compound, symmetry, case, experimental value, theory, volume [Å³/atom]
NaAu2, Fd-3m, -1% biaxial strain in the (001) plane, unstrained NaAu2 (Fd-3m): volume 20.16 Å³/atom (diffraction), PBEsol, 20
tetragonal Ba2NbSnO6, P4/mmm, -, -, PBEsol, 14
orthorhombic PtPdSi2, Pmn21, P = 3 GPa, -, PBE, 15
open-framework Si (Si24), -, -, "Si (Fd-3m): volume 20.02 Å³/atom (300 K, diffraction)", GFN1-xTB (tight binding), 24